First-principles data

Calculations on orthorhombic ScAgZn6 [Cmmm] (Cmmm order) with r2SCAN meta-GGA yield a DOS near EF (about ±0.4 eV) of 0.398 states/eV per atom and a relative energy vs. P4/mmm ordering of 43.52 meV per atom.
Calculations on V3Ag2 [I4/mmm] with HISS yield a calculated energy gap of 0.00 eV.
With N12, we obtain for tetragonal MgSn3N4 [I4/mmm] a calculated energy gap of 0.00 eV.
Calculations on monoclinic BaSr2S3 [C2/m] with DFT (PBEsol) yield a relative energy vs. Immm ordering of -3.675 meV per atom.
With DFT (PBEsol), we obtain for CrFe5Al2 [I4/mmm] a bulk elastic modulus of 222 GPa.
Calculations on rhombohedral Ca2PtNi3 [R-3m] with DFT (PBEsol) (remark: without LO-TO splitting) yield a highest Γ-point phonon frequency of 253 cm-1.
Experiment gives unstrained BeS (F-43m) a band gap of 5.5 eV. With RS-DDH, we obtain for zincblende BeS (+2% biaxial strain in the (001) plane) a calculated energy gap of 4.13 eV.
Calculations on tetragonal Mg3Sn2ZnO6 [P4mm] with r2SCAN+D3(BJ) yield a mh* (harmonic average over directions) of 2.014 m_0.
Calculations on rhombohedral NaLuAg2Cl6 [R3] (at 6 GPa) with DFT-LDA yield a calculated energy gap of 2.56 eV.
With DFT-LDA, we obtain for rhombohedral PdCu2In2 [R-3m] a V/N of 15.4 Å^3/atom.
With r2SCAN+D3(BJ), we obtain for monoclinic C2H10N2OTe3W [P21/c] a mh* (harmonic average over directions) of 1.178 m_0.
Calculations on tetragonal YScAu2Cd2 [P4/mmm] (+1.5% biaxial strain in the (110) plane) with DFT (PBEsol) yield a DOS near EF (about ±0.2 eV) of 0.477 states/eV per atom, a strain energy Es of 4.985 meV per atom and a mean biaxial stress (tension positive) of 2.644 GPa.
Calculations on Cr2RhCu [P4/mmm] with PET-OMat-S (machine-learned potential) yield a Voigt–Reuss–Hill shear modulus of 96.98 GPa, an aggregate Young's modulus Y (VRH) of 254.2 GPa, a largest normal-mode wavenumber at the simulation cell's Brillouin-zone center of 272.0 cm-1 and a Poisson's ratio (Hill) of 0.311.
Experiment gives unstrained CaWO4 (I41/a) a volume of 13.03 Å³/atom (diffraction). With MACE-MPA-0 (machine-learned potential), we obtain for tetragonal CaWO4 (+3% uniaxial strain along [001]) a V/N of 13.9 Å^3/atom.
With HSE06 hybrid DFT, we obtain for MgZnGe [P63/mmc] a heat of formation of -0.05 eV per atom.
With DFT (PBEsol), we obtain for orthorhombic InGa2BP4 [Imm2] a relative energy vs. Amm2 ordering of -23.45 meV per atom.